Computed values

We ran r2SCAN+rVV10, against HSE06's band edges on Cd-site Na (Na_Cd) in Cd3Se2S (#9) and found that its defect's deepest level, from the nearer band edge is 0.29 eV and its dopant acceptor level above the valence-band top is 0.29 eV.
We ran RPBE on the (001) surface of Ta16InSe7 (P4mm) (slab: large) (remark: relaxed again to a c axis 27% longer than its try's) and found that its adsorption energy of H by RPBE is 0.18 eV, its adsorption energy of N by RPBE is -1.32 eV and its adsorption energy of H less that of N by RPBE is 1.51 eV.
We ran r2SCAN on a Pb7Hf3O20(510) slab (#13) and found that its surface energy is 1.13 J/m2.
We ran r2SCAN on SrScZr2N4 (R-3m) and found that its volume is 13.1 Å³/atom.
We ran r2SCAN+rVV10 on Cs2La3BiTe4 (Immm) and found that its volume is 41.4 Å³/atom.
When TiW2O6 (#60) is calculated with r2SCAN, the formation energy is -2.43 eV/atom.
When a Sr2Ca3As3(10-12) slab (#193) is calculated with r2SCAN+rVV10, the surface energy is 0.67 J/m2.
When interstitial H in Be4Si3C5 (I-4m2) is calculated with r2SCAN, against HSE06's band edges, the formation energy of interstitial H⁺ at the valence-band top is 0.63 eV.
When a KNa11BiNb3O16(100) slab (#5) is calculated with r2SCAN (remark: perhaps lowered by a distortion), the surface energy is 1.05 J/m2.
We ran r2SCAN+rVV10 on W2O4(P2O7) (#62) and found that its magnetic moment is 0.00 μB/atom.
When BaBiCl5 (C2/c) is calculated with DD-r2SCANH with spin-orbit coupling, the excess of the least direct gap over the band gap by DD-r2SCANH is 0.00 eV.
We ran r2SCAN+rVV10 on Rb3SbTe4 (#217) and found that its shear modulus is 3 GPa and its Young's modulus is 8 GPa.
When Zr3C2Sb2 (#166) is calculated with r2SCAN, the magnetic moment is 0.00 μB/atom.
We ran r2SCAN on Ti3Ga2N2 (#194) and found that its formation energy is -1.29 eV/atom.
We ran r2SCAN on ZrHgCd (#62) and found that its shear modulus is 35 GPa and its Young's modulus is 94 GPa.
When BaVO2(PO4) (P21/c) is calculated with r2SCAN, the bulk modulus is 73 GPa.
When LaNi2Ru3 (#191) is calculated with r2SCAN, the calculated band gap is 0.00 eV.
We ran r2SCAN on TlY2BiO7 (P-1) (element: O) and found that its energy of a vacancy of O in a face is 0.81 eV.
When palmierite-type Sr3V2O8 is calculated with r2SCAN, the calculated least direct gap is 4.25 eV. In experiments on it, the band gap is 3.45 eV (powder, 295 K, UV-visible diffuse reflectance).
We ran RPBE on a KPd4Se2Br4(001) slab (#111) (slab: large) (remark: relaxed again to a volume 11% larger than its try's) and found that its adsorption energy of O by RPBE is 3.45 eV.
We ran r2SCAN on KCa2La2Fe2TiSbO12 (P21) and found that its formation energy is -2.67 eV/atom.
When BaB2C2 (#127) is calculated with PBEsol, the bulk modulus is 128 GPa.
We ran r2SCAN on VReSi4 (#65) and found that its volume is 12.7 Å³/atom.
When the (100) surface of ZrGa3 (I4/mmm) is calculated with r2SCAN, the surface energy is 1.42 J/m2.
We ran r2SCAN on a neutral vacancy on the O sublattice (V_O) in SrPb2Ir3O11 (#201) and found that its change of the net moment by a vacancy is 0.03 μB.
When the (110) surface of Sm3Ru4Ge13 (Pm-3n) is calculated with r2SCAN, the surface energy is 1.11 J/m2.
When LiTcP (#129) is calculated with r2SCAN, the volume is 15.4 Å³/atom.
When a Pt4Cu3(0001) slab (#194) is calculated with r2SCAN, the work function is 5.70 eV.
We ran r2SCAN on wurtzite CdO and found that its formation energy is -1.18 eV/atom. In the lab, CdO (monteponite, Fm-3m) shows a formation enthalpy of -61.7 kcal/mol (298 K).
We ran r2SCAN on Ca2Bi2O7 (Imma) and found that its bulk modulus is 122 GPa.
We ran r2SCAN+rVV10 on CsZr4N5 (#166) and found that its formation energy is -1.70 eV/atom.
When Ca3PdAu2Sn3 (#189) is calculated with r2SCAN+rVV10, the elongation of the equilibrium shape is 1, the flatness of the equilibrium shape is 1.03, the mean surface energy of the equilibrium shape is 0.96 J/m², the formation energy of a 5 nm particle is -0.631 eV per atom, the sphericity of the equilibrium shape is 0.95 and the share of the equilibrium shape on {0001} is 1 %.